First-principles data

MACE-MPA-0 (machine-learned potential) predicts that FeWCoNi intermetallic (Cmme) has a formation energy from the elements of 0.0 eV atom⁻¹.

SCAN predicts that SnSiS₃ (R3c) (remark: doubtful: it includes the strain energy of another functional's geometry) has a formation energy from the elements of -0.4 eV atom⁻¹.

DFT-PBEsol predicts that HfCo₂Si (hafnium cobalt silicide) (P4/mmm) has a formation energy from the elements of -0.5 eV atom⁻¹.

SevenNet-0+D3(BJ) (machine-learned potential) predicts that MgSn₃O₄ (magnesium tin oxide) (I4mm) has a formation energy from the elements of -1.6 eV atom⁻¹.

DFT-PBEsol predicts that MnP-type PdSi (Pnma) (remark: doubtful: it includes the strain energy of another functional's geometry) has a formation energy from the elements of -0.6 eV atom⁻¹. As measured, PdSi (Pnma) has a formation enthalpy of -57.7 kJ/mol (298 K).

DFT-r2SCAN predicts that monoclinic InGaO₃ (remark: doubtful: it includes the strain energy of another functional's geometry) has a formation energy from the elements of -2.0 eV atom⁻¹.

SCAN predicts that HfTiO4 (P2/c) (remark: doubtful: it includes the strain energy of another functional's geometry) has a formation energy from the elements of -3.6 eV atom⁻¹. As measured, HfTiO4 (orthorhombic alpha-PbO2 type, disordered, Pbcn) has a formation enthalpy of -2034 kJ/mol (powder, 298 K, oxide-melt solution calorimetry with tabulated oxide enthalpies).

DFT (LDA) predicts that InGa3Se4 (Pm) (remark: doubtful: it includes the strain energy of another functional's geometry) has a formation energy from the elements of -0.5 eV atom⁻¹.

SevenNet-0 (machine-learned potential) gives MgZn₃O₄ (magnesium zinc oxide) (Pm) a formation energy from the elements of -1.8 eV atom⁻¹.

PBE+D3(BJ)-ATM predicts that 1T-PtTe₂ has a formation energy from the elements of -0.4 eV atom⁻¹. Measurements on it find a formation enthalpy of -14 kcal/mol (298 K).

PET-OMat-S (machine-learned potential) gives ScAg2 (I4/mmm) a formation energy from the elements of -0.3 eV atom⁻¹.

PBE+D3(BJ) gives a sheet of Sb₂Se₃ (Pnma) (number of layers: 1) a formation energy from the elements of -0.1 eV atom⁻¹.